First-principles data

monoclinic Mg3CuS3Se (space group Cm, monoclinic); GGA-PBEsol; near-Fermi-level density of states (DOS, window half-width ≈ 0.2 eV): 0.509 states/eV per atom; VRH shear modulus G: 11.30 GPa; E_VRH: 31.88 GPa; Poisson's ratio νH in the Hill approximation: 0.411; speed of sound (longitudinal, polycrystalline): 5.032 km/s; polycrystalline transverse sound velocity: 1.957 km/s
hexagonal Li5Pt (space group P-62m, hexagonal); r²SCAN; density: 4.175 g/cm3; average nearest-neighbor distance: 2.649 Å; a-axis lattice constant: 4.856 Å; c lattice constant: 4.475 Å; avg. NN distance at the Pt site (12 neighbors): 2.739 Å
cubic PtAg3 (space group Pm-3m, cubic); PBEsol+SOC (remark: doubtful); near-Fermi-level density of states (DOS, window half-width ≈ 0.2 eV): 0.342 states/eV per atom
beta-Ga2O3, uniaxial [100] strain of -1.6%; PET-MAD-S 1.6 (machine-learned potential); V/N: 10.4 A^3/atom; vs observed: unstrained Ga2O3 (C2/m): volume 10.44 Å³/atom (273 K, diffraction)
monoclinic HfZr2SeS5 (space group Cm, monoclinic); r2SCAN+D3(BJ); density: 4.786 g/cm3; average nearest-neighbor distance: 2.558 Å; a-axis lattice constant: 6.368 Å; b-axis lattice constant: 11.03 Å; c lattice constant: 5.932 Å; β (conventional cell): 90.09 degrees
rhombohedral MgHfN2 (space group R-3m, rhombohedral), uniaxial [0001] strain of -1%; DD-PBE0; computed minimum direct energy gap: 3.274 eV
SrSnSeO6 (space group P312); r²SCAN (remark: without LO-TO splitting); maximum zone-center phonon frequency (no LO-TO splitting): 681 1/cm
triclinic BaSr2Pb3Se5S (space group P1, triclinic); r²SCAN; formation energy: -1.52 eV per atom
trigonal ScY2LuO6 (space group P3m1, trigonal); GGA-PBEsol; total (electronic + ionic) dielectric constant: 21.5
tetragonal FrRb2TaO4 (space group I-42m, tetragonal), with the lattice vectors of FrK2TaO4; HSE; computed minimum direct energy gap: 5.020 eV
tetragonal Ca2OTe (space group I-42d, tetragonal); r2SCAN+D3(BJ) (remark: doubtful); average electron effective mass: 0.29 m0
rhombohedral Y2CBr2 (space group R-3m, rhombohedral), +3.6% shear, axes [11-20] and [0001]; BEEF-vdW; E_strain: 0.452 meV atom⁻¹; τ: 0.156 GPa
cubic MnIrCoGe (space group F-43m, cubic), under 9 GPa pressure; WC; near-Fermi-level density of states (DOS, window half-width ≈ 0.2 eV): 0.265 states/eV per atom; avg. Fermi velocity vF: 5.733 10⁵ m/s; spin polarisation of the electronic states near the Fermi level: 97.03 %; maximum local spin moment: 3.223 μB
cubic FeNbF6 (space group Fm-3m, cubic), +1% (001) biaxial strain; PET-OMat-S (machine-learned potential); lowest ω_opt(Γ) (< 0 if imaginary): 18.78 1/cm
Ru3Ti2Al (space group P-3m1); PET-OMAD-S (machine-learned potential); polycrystalline transverse sound velocity: 3.494 km/s; θD from the mean sound velocity: 483.9 K
trigonal TaMo2SiC4 (space group P3m1, trigonal); SevenNet-l3i5 (machine-learned potential) (remark: doubtful: it relaxed to a cell whose proportions differ from the given one's by over 8%); C44: 43.93 GPa; Poisson's ratio νH in the Hill approximation: 0.417; speed of sound (longitudinal, polycrystalline): 6.201 km/s; polycrystalline transverse sound velocity: 2.342 km/s; θD from the mean sound velocity: 342.0 K
orthorhombic Pb3Se4 (space group Pbam, orthorhombic); GGA-PBEsol (remark: doubtful: it relaxed to a cell whose proportions differ from the given one's by over 8%); VRH shear modulus G: 16.20 GPa; E_VRH: 42.65 GPa; Poisson's ratio νH in the Hill approximation: 0.316; speed of sound (longitudinal, polycrystalline): 2.755 km/s; polycrystalline transverse sound velocity: 1.428 km/s; θD from the mean sound velocity: 156.7 K
tetragonal ordered Ba0.5Ca0.5Te (space group P4/mmm, tetragonal); vdW-DF3-opt1; V/N: 37.1 A^3/atom
tetragonal ordered Mg0.5Zn0.5O (space group P-4m2, tetragonal), -3% (001) biaxial strain; GGA-PBEsol; V/N: 11.6 A^3/atom
Cu2In (space group R3m); r²SCAN; density: 8.600 g/cm3; average nearest-neighbor distance: 2.571 Å; a-axis lattice constant: 2.975 Å; c lattice constant: 18.29 Å; avg. NN distance at the Cu site (12 neighbors): 2.796 Å
trigonal ordered HfS0.75Se0.75Te0.5 (space group P3m1, trigonal); rVV10 (remark: without LO-TO splitting); maximum zone-center phonon frequency (no LO-TO splitting): 285 1/cm
tetragonal Ti2Pt2NiCuAl2 (space group P-4m2, tetragonal); optB86b-vdW; formation energy: -0.76 eV per atom
LiGaS2 (space group I-42d); BEEF-vdW; formation energy: -1.12 eV per atom
triclinic Rb2LiInBr2Cl4 (space group P-1, triclinic); vdW-DF-C09 (remark: doubtful); hole effective mass (harmonic mean over directions): 1.351 m0